We ran DFT-PBEsol on double perovskite Ba2NiWO6 and found that its average volume per atom is 12.8 Å³/atom. Experimentally, it has a volume of 13.12 Å³/atom (diffraction). We ran DFT-PBEsol on InGa4P4Sb (R3m) and found that its average volume per atom is 22.7 Å³/atom. We ran PET-OMat-S (machine-learned potential) on trigonal Lu3Cu3SeS5 (P31m, No. 157) and found that its average volume per atom is 20.1 Å³/atom. When hexagonal Ba3RhC3N3 (P63/m, No. 176) (at 8 GPa) is calculated with DFT-PBEsol, the average volume per atom is 18.6 Å³/atom.